DFT results

- Pb4O2SBr2 (C2/m): PBEsol formation enthalpy -1.0 eV per atom
- AgPtZr₄ (P4/mmm): HSE06 (remark: without LO-TO splitting) ω_max(Γ) 240 cm-1
- gamma-MoC (P-6m2), +2% biaxial strain in the (10-10) plane: LDA (remark: without LO-TO splitting) ω_max(Γ) 596 cm-1
- Na3As-type K₃As: r²SCAN50 theoretical band gap E_g 2.5 eV
- ferroelectric NbLiO₃ (R3c), +2% biaxial strain parallel to (0001), zero out-of-plane strain: PBEsol (remark: without LO-TO splitting) ω_max(Γ) 865 cm-1; vs experiment: unstrained NbLiO3 (R-3): highest zone-centre phonon 738 cm⁻¹ (powder, Raman scattering)
- BiLiS₂ (R-3m), biaxially strained by +0.75% in the (0001) plane: evGW@r²SCAN theoretical minimum direct band gap 2.193 eV
- PtPdTi₆ (Pm-3), biaxially strained by +2.25% in the (110) plane: LDA D(E) averaged from about 0.2 eV below to about 0.2 eV above E_F 1.248 states/eV per atom, energy relative to the unstrained structure 9.055 meV per atom, half-trace of the in-plane stress tensor (compression negative) 4.758 GPa
- Nb₂Si (I4/mcm): PBEsol volume per atom 16 Å³ per atom
- GaY₃N (Pm-3m): r2SCAN formation enthalpy -1.1 eV per atom
- LiI (P-3m1): PET-OMat-S+D3(BJ) (machine-learned potential) (remark: without LO-TO splitting) ω_max(Γ) 309 cm-1; vs experiment: LiI (Fm-3m): highest zone-centre phonon 144 cm⁻¹ (film, far-infrared transmission)
- CaBaH₂O₂At₂ (Cm): r²SCAN+rVV10 theoretical minimum direct band gap 3.270 eV
- AlNaSiSe₄ (I-4): PBEsol volume per atom 26 Å³ per atom
- Fe₄YMg (F-43m): PET-OMat-S (machine-learned potential) (remark: without LO-TO splitting) ω_max(Γ) 267 cm-1
- Al₂Ag₂STeSe₂ (C2): r2SCAN d_min(Ag–first shell) 2.547 Å, longest Ag–X distance (X = first-shell neighbor) 2.786 Å
- CuZrBa (P4/nmm), lattice fixed to that of BaZrPt: r²SCAN+SOC D(E) averaged from about 0.2 eV below to about 0.2 eV above E_F 1.123 states/eV per atom
- SnSi₃ (Pmmn): PET-OMat-S (machine-learned potential) (remark: without LO-TO splitting) ω_max(Γ) 485 cm-1
- Ge7Sn9 (P3m1): r2SCAN (remark: without LO-TO splitting) ω_max(Γ) 251 cm-1
- CuV₅ (Cmmm): PBEsol D(E) averaged from about 0.2 eV below to about 0.2 eV above E_F 1.210 states/eV per atom, Voigt–Reuss–Hill shear modulus 56.60 GPa, polycrystalline Young's modulus (Hill) 154.7 GPa, polycrystalline Poisson's ratio ν (Hill average) 0.366, longitudinal wave speed c_L in a polycrystal 6.210 km/s, polycrystalline transverse sound velocity 2.854 km/s
- Sc₂S (P4/nmm), biaxially strained by +0.75% in the (100) plane: r²SCAN-L D(E) averaged from about 0.2 eV below to about 0.2 eV above E_F 0.775 states/eV per atom, energy relative to the unstrained structure 0.743 meV per atom, half-trace of the in-plane stress tensor (compression negative) 0.880 GPa
- NbTi₅CN₅ (P3m1): PBEsol C33 523.0 GPa, C44 222.7 GPa, polycrystalline Poisson's ratio ν (Hill average) 0.232, longitudinal wave speed c_L in a polycrystal 9.684 km/s, polycrystalline transverse sound velocity 5.721 km/s, Debye temperature from elastic constants 888.0 K
- Al₃GaAs₃Sb (Cm), -1.5% biaxial strain parallel to (100), zero out-of-plane strain: HSE06 (remark: without LO-TO splitting) ω_max(Γ) 374 cm-1
- BaAu2GaGe (I-4m2): SevenNet-0 (machine-learned potential) C44 18.09 GPa, polycrystalline Poisson's ratio ν (Hill average) 0.390, longitudinal wave speed c_L in a polycrystal 3.022 km/s, polycrystalline transverse sound velocity 1.285 km/s, Debye temperature from elastic constants 149.8 K
- Ga₂ZnPdLa (I-4m2): PBEsol lowest zone-center optical phonon frequency (negative if imaginary) 29.10 cm-1
- Ga₂In₃P₂Sb₃ (R3m): PET-OMAD-S (machine-learned potential) lowest zone-center optical phonon frequency (negative if imaginary) 25.81 cm-1